First-principles data

| compound | space group | case | functional | result | experiment |
|---|---|---|---|---|---|
| orthorhombic sodium tantalate | Pnma | - | r2SCAN | theoretical min. direct gap 3.23 eV | band gap 4.0 eV (perovskite, approximate) |
| BaCdTe2 | P3m1 | - | r2SCAN | electronic part of the relative permittivity at the r²SCAN level 6.81 | - |
| LaRh2B2 | Fddd | spin-orbit: if heavy | r2SCAN with the coupling to phonons | electronic heat capacity coefficient calculated with r2SCAN, after any correction for spin-orbit interaction 6.64 mJ/(mol K²) | - |
| CaPb2SnTe4 | R-3m | temperature: 900, bands: hse06, carriers: electrons, doping: 19 | strained cells' stresses (r2SCAN) | longitudinal elastic constant c_l (input to AMSET) 77 GPa | - |
| Fe8Ru2Si9Ti | R-3m | (0001) slab, NSP calculation | PBEsol | surface formation energy 2.26 J/m2 | - |
| AlSr2 | C2/m | - | r2SCAN | V/N 42.3 Å3/atom | - |
| thortveitite (scandium disilicate) | - | - | r2SCAN, at 300 K with vibrations | r2SCAN volume at 300 K including vibrational effects 11.59 Å3/atom | volume 11.47 Å³/atom (diffraction) |
| Cd3Zn5Br16 | P2/m | - | HSE06 | theoretical min. direct gap 4.24 eV | - |